First-principles data

1. V<sub>4</sub>Ni<sub>12</sub>Cu<sub>3</sub>Zn in P2<sub>1</sub>/m, No. 11: r²SCAN shear modulus 90 GPa, Young's modulus 237 GPa
2. YSi<sub>3</sub> in P-6m2, No. 187: r2SCAN+rVV10 shear modulus 44 GPa, Young's modulus 113 GPa
3. ScPt<sub>5</sub>Ga<sub>2</sub> in P4/mmm, No. 123: r²SCAN shear modulus 59 GPa, Young's modulus 163 GPa
4. Na<sub>4</sub>TeO<sub>5</sub> in P-1, No. 2: r²SCAN shear modulus 45 GPa, Young's modulus 110 GPa
5. Ni3Ga2GeSi3 in Cmce: r²SCAN shear modulus 81 GPa, Young's modulus 205 GPa
6. Sr<sub>3</sub>CoN<sub>3</sub> in P6<sub>3</sub>/m, No. 176: r²SCAN shear modulus 37 GPa, Young's modulus 92 GPa
7. BaCu<sub>2</sub>SnS<sub>4</sub> in P3<sub>1</sub>21, No. 152: r²SCAN shear modulus 28 GPa, Young's modulus 72 GPa
8. Ba<sub>12</sub>CoMo<sub>11</sub>O<sub>48</sub> in C2, No. 5: r2SCAN+U shear modulus 25 GPa, Young's modulus 66 GPa
9. Ni<sub>21</sub>B<sub>20</sub> in C2/m, No. 12: r²SCAN shear modulus 92 GPa, Young's modulus 242 GPa
10. LaPt<sub>4</sub>In in F-43m, No. 216: r²SCAN shear modulus 50 GPa, Young's modulus 137 GPa
11. BaCa<sub>2</sub>(O<sub>2</sub>)<sub>3</sub> in P-1, No. 2: r²SCAN shear modulus 42 GPa, Young's modulus 107 GPa
12. Ti<sub>3</sub>Au<sub>4</sub>N<sub>2</sub> in P-3m1, No. 164: PBEsol shear modulus 59 GPa, Young's modulus 160 GPa
13. NiAs-type MoN in P63/mmc: r²SCAN shear modulus 238 GPa, Young's modulus 588 GPa; vs experiment: MoN (P63mc): shear modulus 190 GPa (ultrasonic sound velocities)
14. LiMn6Si6 in P6/mmm: r²SCAN shear modulus 107 GPa, Young's modulus 257 GPa
15. TiSi39C40 in Cm: r²SCAN shear modulus 192 GPa, Young's modulus 448 GPa
16. ordered Ga<sub>0.5</sub>Al<sub>0.5</sub>S in R3m, No. 160: r2SCAN+rVV10 shear modulus 23 GPa, Young's modulus 56 GPa